Calculated properties

With optPBE-vdW, we obtain for AuAlS2 (110) in P2/c (film thickness 9.4 Å) a calculated band gap of 1.06 eV.
In experiments on Sr2AuN (Cmcm), the volume is 23.61 Å³/atom (diffraction). With PET-OMat-S (machine-learned potential), we obtain for Sr2AuN in P21/m a volume of 24.2 Å³ per atom.
With r2SCAN meta-GGA, we obtain for a Cl atom occupying a Br lattice site (Cl_Br) in AuSe6Br2 in P-1 (1-in-6 replacement) (remark: doubtful: it includes the strain energy of another functional's geometry) a substitution energy of -0.10 eV.
Calculations on the (010) surface of MgCd3S3Se in Cm (6.2 Å film) with HSE06 hybrid DFT yield a mean distance to the nearest neighbour of 2.467 Å, a distance between the film's outermost nuclei of 4.645 Å and a shortest distance between two atoms of 2.377 Å.
Calculations on a (100)-oriented film of SrMnRhGe2 (~8 Å thick, outermost Mn replaced by Ti) with PBEsol+DMFT yield a calculated band gap of 0.00 eV.
Calculations on a S atom occupying a Se lattice site (S_Se) (5-fold site) in SrLuCuSe3 in Cmcm (1-in-18 replacement) with MACE-MPA-0 (machine-learned potential) yield a substitution energy of -0.21 eV.
With r2SCAN+D3(BJ), we obtain for ScAl5N6 in P31m (remark: doubtful) a hole mass (harmonic mean over directions) of 1.215 m_e.
With HSE06 hybrid DFT, we obtain for the (10-10) surface of D019 Ti3Sn in P63/mmc (15.2 Å film) a density of states within about 0.2 eV of the Fermi level of 0.801 states/eV per atom.
Calculations on a neutral S-on-Te antisite in Hf3Zr2S8Te2 in P-3m1 (45-atom cell, from the pure elements) with HSE06+D3(BJ) (remark: doubtful: it includes the strain energy of another functional's geometry) yield a defect formation energy of -1.19 eV.
With HISS, we obtain for the (110) surface of Y2ScZn in P4mm (12.1 Å film) a density of states within about 0.2 eV of the Fermi level of 0.909 states/eV per atom.
Calculations on Sr2AlGeAs (010) in P21/m (film thickness 12.8 Å) with HSE06 hybrid DFT yield an electron affinity of 2.80 eV.
Calculations on P substituting for S in LuSBr in Pmmn (1 in 8) with r2SCAN+D3(BJ) yield a substitution energy of 3.51 eV.
Calculations on Hf substituting for Nb (next to 1 C and 5 N) in Ti5Nb3C2N6 in Pm (1 in 6) with r2SCAN+SOC (remark: doubtful: it includes the strain energy of another functional's geometry) yield a substitution energy of -1.32 eV.
With mBEEF, we obtain for NaAlPo2 (101) in I4/mcm (film thickness 5.3 Å) a calculated band gap of 1.94 eV.
Calculations on a S atom occupying an As lattice site (S_As) (site 3 of 5) in ordered In0.5Al0.5As0.625Sb0.375 in Cm (1-in-10 replacement) with r2SCAN+rVV10 (remark: doubtful: it includes the strain energy of another functional's geometry) yield a substitution energy of -0.11 eV.
With LAK, we obtain for a N atom occupying an O lattice site (N_O) (site 8 of 8) in ordered Ta1.5Nb0.5O5 in Cm (dopant: N, 5%) a net spin moment of the cell of 1 μB and a largest spin moment on one atom of 0.566 μB.
Calculations on Cs5HBr4 in I4/mmm with r2SCAN meta-GGA yield an energy of formation of -1.73 eV per atom.
Calculations on a Te atom occupying an As lattice site (Te_As) (site 4 of 5) in ordered Ga0.875Al0.125P0.375As0.625 in Cm (1-in-10 replacement) with HSE06 hybrid DFT (remark: doubtful: it includes the strain energy of another functional's geometry) yield a substitution energy of 1.50 eV.
Calculations on the (10-10) surface of NiAgBi2 in P-3m1 (11.1 Å film) with HSE06 hybrid DFT (remark: doubtful: it includes the strain energy of another functional's geometry) yield a surface energy of 0.60 J/m².
Calculations on double perovskite Ca2CoTeO6 with HSE06 hybrid DFT yield a volume of 11.8 Å³ per atom.
With vdW-DF, we obtain for Zr2TiAu (110) in P4/mmm (film thickness 6.6 Å) (remark: doubtful: it includes the strain energy of another functional's geometry) a surface energy of 1.64 J/m².
With LAK, we obtain for a Ge atom occupying a P lattice site (Ge_P) (site 3 of 3) in ordered In0.25Al0.75P0.75As0.25 in Pmm2 (1-in-12 replacement) a calculated widest gap near the Fermi level of 1.765 eV and a calculated gap between filled and empty levels of 0.000 eV.
Calculations on a Zr atom occupying a W lattice site (Zr_W) in TiWP2 in P-3m1 (1-in-9 replacement) with PET-OMAD-S (machine-learned potential) yield a substitution energy of -1.56 eV.
With HSE06 hybrid DFT, we obtain for the neutral H interstitial (H_i) in ordered BaIn3.5Al0.5 in P-4m2 (40-atom host supercell, chemical potentials taken from the elemental phases) (remark: doubtful: it includes the strain energy of another functional's geometry) a defect formation energy of 0.35 eV.